Computed values

MACE-MPA-0 (machine-learned potential) gives WMo7Ir5Pt3 in Pm, no. 6 (+2% axial strain in the [001] direction) a volume per atom of 15.1 Å3/atom.
EAM (force field) predicts that Ni2Ag3Cu11 in P3m1, no. 156 has a bulk modulus B0 of 118 GPa.
LDA (VWN) predicts that MgPbSn in Fmmm, no. 69 (at the lattice parameters of AgPbSn) has a DOS within ~0.2 eV of EF of 0.453 states/eV per atom.
PBEsol predicts that TiV2NbO8 in Cmmm, no. 65 ((100)-plane biaxial strain: +1.2%) has a DOS within ~0.4 eV of EF of 0.456 states/eV per atom, a near-EF spin polarization of 89.28 %, a maximum atom-resolved spin moment of 1.051 Bohr magnetons, an E_strained − E_unstrained of 4.984 meV atom⁻¹ and a mean in-plane normal stress in the tension-positive convention of 6.334 GPa.
r²SCAN gives Al2PSb in R3m (+3.6% shear strain between [1-100] and [11-20]) (remark: without LO-TO splitting) an ω_max(Γ) of 419 1/cm.
PBE gives NbMnN in I-4m2 a density ρ of 7.237 g cm⁻³, an average nearest-neighbor distance of 2.032 Å, a lattice parameter a of 4.230 Å, a c lattice constant of 8.300 Å and a ⟨dNN⟩ (Nb site, 3-fold coordination) of 2.079 Å.
PBE+D4 gives gamma-copper monochloride (+2% axial strain in the [001] direction) a lowest optical-branch frequency at the BZ center (negative for an imaginary mode) of 147.0 1/cm.
PBEsol predicts that Ga3AlN3As in P3m1, no. 156 (remark: doubtful) has a DOS within ~0.2 eV of EF of 0.163 states/eV per atom.
GLLB-SC gives GaAlBN3 in P3m1, no. 156 (external pressure of 3 GPa) a calculated E_gap of 5.03 eV.
MACE-MPA-0+D3(BJ) (machine-learned potential) gives In9Al2GaTe3Se9 in P31m (-1% biaxial strain in the (0001) plane) an E_strained − E_unstrained of 1.577 meV atom⁻¹ and a mean in-plane normal stress in the tension-positive convention of -0.849 GPa.
LDA gives SnPbSeTe in P4/mmm, no. 123 (+3% axial strain in the [001] direction) an E_strained − E_unstrained of 10.34 meV atom⁻¹ and a uniaxial stress σ (positive in tension) of 3.586 GPa.
LDA predicts that metallic silver in R-3m, no. 166 has a DOS within ~0.2 eV of EF of 0.274 states/eV per atom and a ⟨vF⟩ of 13.20 10⁵ m/s.
PET-OMat-S (machine-learned potential) predicts that rock-salt TiN in Fm-3m (-1.5% biaxial strain in the (001) plane) (remark: without LO-TO splitting) has an ω_max(Γ) of 531 1/cm.
rev-vdW-DF2 predicts that ZnGeO2 in P4mm, no. 99 has a density ρ of 4.692 g cm⁻³, an average nearest-neighbor distance of 2.022 Å, a lattice parameter a of 3.789 Å, a c lattice constant of 4.192 Å and a ⟨dNN⟩ (Zn site, 4-fold coordination) of 1.991 Å.
PBE gives RbPrV4P4 in P4/mmm a volume per atom of 19.4 Å3/atom.
PBEsol predicts that cubic perovskite yttrium monoaluminate in Pm-3m, no. 221 has an electron effective mass m* of 0.45 m0.
PET-OMat-S (machine-learned potential) predicts that Hf3Nb3CN5 in P3m1, no. 156 has a lowest optical-branch frequency at the BZ center (negative for an imaginary mode) of 67.68 1/cm.
PBE gives Pb2FeNbO6 in P4/mmm, no. 123 ((001)-plane biaxial strain: +1.2%) (remark: not the ground state) a lattice parameter a of 4.036 Å, a c lattice constant of 8.095 Å, a density ρ of 8.302 g cm⁻³, an average nearest-neighbor distance of 2.139 Å, a shortest bond length from Pb to its first coordination sphere of 2.685 Å and a d_max from Pb to its first coordination shell of 3.042 Å. In the lab, unstrained PbNb0.5Fe0.5O3 (alloy, rhombohedral perovskite, R3m) shows a density of 8.47 g/cm³ (ceramic, 298 K, X-ray density, X-ray diffraction).
PBE predicts that palladium monoselenide in P42/m, no. 84 ((001)-plane biaxial strain: +3%) (remark: doubtful) has a DOS within ~0.4 eV of EF of 0.280 states/eV per atom.
r²SCAN predicts that WZrSiGe in Pmm2, no. 25 has a volume per atom of 17.0 Å3/atom.
PBEsol predicts that ScAlIn2N4 in P2/m, no. 10 ((001)-plane biaxial strain: +2%) has an E_strained − E_unstrained of 11.42 meV atom⁻¹ and a mean in-plane normal stress in the tension-positive convention of 8.080 GPa.
PET-OMat-S (machine-learned potential) gives CuSnF6 in R-3, no. 148 a volume per atom of 14.0 Å3/atom. In experiments on CuSnF6 (R-3), the volume is 13.12 Å³/atom (diffraction).
PBE+D3(BJ) predicts that TaMo3S6Se2 in Imm2, no. 44 (remark: doubtful) has a DOS within ~0.4 eV of EF of 0.240 states/eV per atom.
PET-MAD-S 1.6 (machine-learned potential) gives SnPb2S3 in I4/mmm, no. 139 an E_f of -0.61 eV per atom.